G0W0 from r²SCAN gives defect chalcopyrite cadmium indium telluride (r2SCAN+rVV10 optimized structure) a calculated E_gap of 1.9 eV. As measured, CdIn2Te4 (I-4) has a band gap of 1.27 eV (optical absorption).
r²SCAN+D3 predicts that chalcopyrite ZnSnP2 (I-42d) has a stiffness matrix element C33 of 117 GPa, a stiffness matrix element C44 of 58.2 GPa and a stiffness matrix element C66 of 57.9 GPa.
SCAN gives alpha-hafnium a stiffness matrix element C33 of 200 GPa, a stiffness matrix element C44 of 49.3 GPa and a stiffness matrix element C66 of 56.1 GPa. Measurements on it find a C33 of 197 GPa (experimental value quoted from Landolt-Börnstein), a C44 of 55.7 GPa (single crystal, 300 K) and a C66 of 52 GPa (hcp, single crystal, 298 K, contains 4.1 mass% Zr).
revPBE predicts that BaSi2O5 (Pnma) has a high-frequency dielectric constant of 2.68.
DFT (PBEsol) gives tetragonal triuranium silicide a magnetic moment per atom of 0.0 Bohr magnetons per atom.
revTPSS gives hexagonal niobium disilicide a lattice parameter a of 4.768 Å and a cell length c of 6.576 Å. In experiments on NbSi2 (P6222), a = 4.79, c = 6.583 Å (hexagonal, powder, X-ray diffraction).
rev-vdW-DF2 gives Heusler Pd₂TiSn (Fm3̄m, #225) a ΔE_f of -0.6 eV atom⁻¹.
r²SCAN-L predicts that Nb₅Ge₃ (I4/mcm, #140) has a lattice parameter a of 10.195 Å and a cell length c of 5.149 Å. Experiment gives it a = 10.146, c = 5.136 Å (W5Si3 type).
r²SCAN+rVV10 gives Ba3V4O13 (C2/c) an ε(0) of 10. Experiment gives Ba3V4O13 (C2/c) a static permittivity of 9.6 (polycrystal, microwave dielectric measurement).
hybrid DFT (HSE06) gives B2 cobalt aluminide (Pm3̄m, #221) a polycrystalline shear modulus G of 125 GPa, a Young's modulus of a randomly oriented polycrystal of 277 GPa, an isotropic transverse contraction ratio of 0.105, a stiffness matrix element C11 of 251 GPa, a stiffness matrix element C12 of 49.6 GPa and a stiffness matrix element C13 of 49.6 GPa. Experiment gives it a Young's modulus of 294 GPa (B2).
MS2 predicts that RbPb₂Cl₅ (P2₁/c, #14) has a ΔE_f of -1.4 eV atom⁻¹.
r²SCANh predicts that CuSiO3·H2O (R-3) has a lattice parameter a of 14.555 Å and a cell length c of 7.736 Å. Measurements on it find a = 14.61, c = 7.8 Å (dioptase (phenacite type), 298 K, X-ray diffraction).
AM05 gives Cs2AgBiBr6 (Fm-3m) a polycrystalline shear modulus G of 7.91 GPa, a Young's modulus of a randomly oriented polycrystal of 21.2 GPa, an isotropic transverse contraction ratio of 0.342, a stiffness matrix element C11 of 34.9 GPa, a stiffness matrix element C12 of 16.2 GPa and a stiffness matrix element C13 of 16.2 GPa. Experimentally, it has a Young's modulus of 22.6 GPa, a C11 of 44.52 GPa (single crystal, inelastic X-ray scattering) and a C12 of 19.4 GPa (single crystal, 293 K, Brillouin light scattering).
AM05 gives stannite-type CZTSe a ΔE_f of -0.4 eV atom⁻¹. In experiments on Cu2ZnSnSe4 (I-4), the formation enthalpy is -391.91 kJ/mol (298 K, calorimetry from elements).
rev-vdW-DF2 predicts that layered LiVO2 (R-3m) has a mean atomic volume of 9 Å³/atom.
DFT (r2SCAN) predicts that wakefieldite (yttrium orthovanadate) has a calculated E_gap of 3.3 eV. As measured, it has a band gap of 3.5 eV.
r²SCAN+rVV10 predicts that C15 HfV₂ (Fd3̄m, #227) has a spin moment at the V site of 1.16 μB.
HSE06+D3 predicts that yttrium hexaboride (Pm3̄m, #221) has a stiffness matrix element C33 of 509 GPa, a stiffness matrix element C44 of 36.2 GPa and a stiffness matrix element C66 of 36.2 GPa.
DFT (PBEsol) gives L21 Co₂MnSn a ΔE_f of -0.1 eV atom⁻¹. In the lab, it shows a formation enthalpy of -62.41 kJ/mol (powder, 298 K, high-temperature direct synthesis calorimetry).
BEEF-vdW gives α-chromia (remark: without LO-TO splitting) a maximum zone-center phonon frequency (no LO-TO splitting) of 606 1/cm.
hybrid DFT (HSE06) gives santarosaite (copper metaborate) (remark: of the electrons alone, at long wavelengths) a refractive index of 1.77 and an optical birefringence of 0.0219. Experiment gives CuB2O4 (I-42d) a refractive index of 1.75 (at 589 nm) and a size of the birefringence of 0.0031 (at 800 nm, 293 K, static birefringence at the 1.55 eV probe energy).
DFT-LDA predicts that SrFe2As2 (I4/mmm) has a magnetic moment per atom of 0.0 Bohr magnetons per atom.
rVV10 gives zinc chromite (Fd3̄m, #227) (remark: in its own antiferromagnetic order) a magnetic moment per atom of 0.0 Bohr magnetons per atom.
HSEsol gives potassium dimolybdate (P1̄, #2) a calculated min. direct gap of 5.00 eV.
MS2 predicts that niobium triselenide (P2₁/m, #11) has a lattice parameter a of 10.352 Å, a length of lattice vector b of 3.483 Å, a cell length c of 15.798 Å and a crystallographic angle β of 110.25 degrees.
HSEsol predicts that ilmenite FeTiO3 (R-3) has a stiffness matrix element C33 of 268 GPa, a stiffness matrix element C44 of 56.9 GPa and a stiffness matrix element C66 of 77.8 GPa.
revTPSS predicts that L12 FePd₃ has a magnetic moment per atom of 1.1 Bohr magnetons per atom. Experiment gives FePd3 (Pm-3m) a saturation moment per atom of 0.975 μB (Cu3Au type (L1_2)).
DFT (PBE) gives lithium triniobate (P2₁/c, #14) a ΔE_f of -2.6 eV atom⁻¹.
HSEsol predicts that layered perovskite distrontium ruthenate has a ΔE_f of -2.3 eV atom⁻¹.
BEEF-vdW predicts that CsYZnSe3 (Cmcm) has a lattice parameter a of 4.214 Å, a length of lattice vector b of 16.343 Å and a cell length c of 11.073 Å. As measured, CsYZnSe3 (Cmcm) has a = 4.141, b = 15.815, c = 10.928 Å (153 K, diffraction, on the paper's own axes).
r²SCAN0 predicts that ScPd (Pm-3m) has a ΔE_f of -1.0 eV atom⁻¹. Experiment gives it a formation enthalpy of -179 kJ/mol.
r²SCAN0 predicts that barium zinc oxysulfide (Cmcm, #63) has a lattice parameter a of 3.953 Å, a length of lattice vector b of 12.856 Å and a cell length c of 6.106 Å. In the lab, it shows a = 3.962, b = 12.854, c = 6.117 Å (240 K, diffraction, on the paper's own axes).